Within r2SCAN meta-GGA, NiSe (space group P42/mmc) is found to have an electronic density of states near the Fermi level (within about 0.2 eV) of 0.525 states/eV per atom, an avg. Fermi velocity v_F of 1.590 10⁵ m/s, a G_H of 16.57 GPa, a Young's modulus E in the Hill approximation of 46.94 GPa, an elastic stiffness constant C11 of 155.1 GPa and an elastic stiffness constant C12 of 22.29 GPa.
ordered Mg0.5Zn0.5O (space group P3m1) was studied in HSE06@PBE, where its calculated bandgap equals 3.30 eV. Experimentally, Mg0.5Zn0.5O (alloy) has a band gap of 4.5 eV (film).
WMoN2 (space group Pnnm) was studied in PET-MAD-S 1.6 (machine-learned potential) (remark: doubtful: the cells may differ in a second way, such as a distortion that only some of them made, so their differences needn't come from the stated change), where its cell volume per atom equals 10.0 Å³ per atom.
ordered CdS0.875Se0.125 (space group P3m1) (+4.5% strain applied along the [1-100] axis) was studied in PET-OMAD-S (machine-learned potential), where its cell volume per atom equals 25.4 Å³ per atom.
Within HSE06@PBE, ordered Ga0.5In0.5N (space group Cm) is found to have a calculated bandgap of 1.68 eV. In the lab, Ga0.5In0.5N (alloy, wurtzite, P63mc) shows a band gap of 1.75 eV (film, 295 K, optical absorption).
Within DFT (PBEsol), ordered MgS0.4Se0.4Te0.2 (space group Imm2) is found to have a ΔE_f of -1.20 eV/atom.
Co2NiGaN (space group P4/mmm) was studied in DFT (PBEsol), where its theoretical density equals 8.483 g cm⁻³, its average nearest-neighbor distance ⟨d_NN⟩ equals 2.001 angstrom, its unit-cell parameter a equals 3.683 angstrom, its length of lattice vector c equals 3.756 angstrom and its average nearest-neighbor distance at the 2-coordinate Co site equals 1.842 angstrom.
Within DFT (PBEsol), high quartz (silicon(IV) oxide) is found to have a cell volume per atom of 13.8 Å³ per atom. Experiment gives it a volume of 13.23 Å³/atom (diffraction).
cubic monostrontium ruthenate (space group Pm-3m) was studied in r2SCAN meta-GGA, where its magnetic moment per atom equals 0.41 Bohr magnetons per atom. Experiment gives SrRuO3 (perovskite) a saturation moment per atom of 0.32 μB (approximate, ground state).
A nanosheet of zirconium disulphide (ZrS2) (uniaxially strained by +1% along a shortest lattice vector) was studied in r2SCAN+rVV10, where its EA equals 5.23 eV.
Within PBEsol+SOC, LuYOsCu (space group F-43m) (on the lattice of LuYOsAg) is found to have an electronic density of states near the Fermi level (within about 0.2 eV) of 0.580 states/eV per atom and an avg. Fermi velocity v_F of 5.090 10⁵ m/s.
Within DFT (PBEsol), Sn2GaNbO6 (space group P4/mmm) is found to have a cell volume per atom of 12.6 Å³ per atom.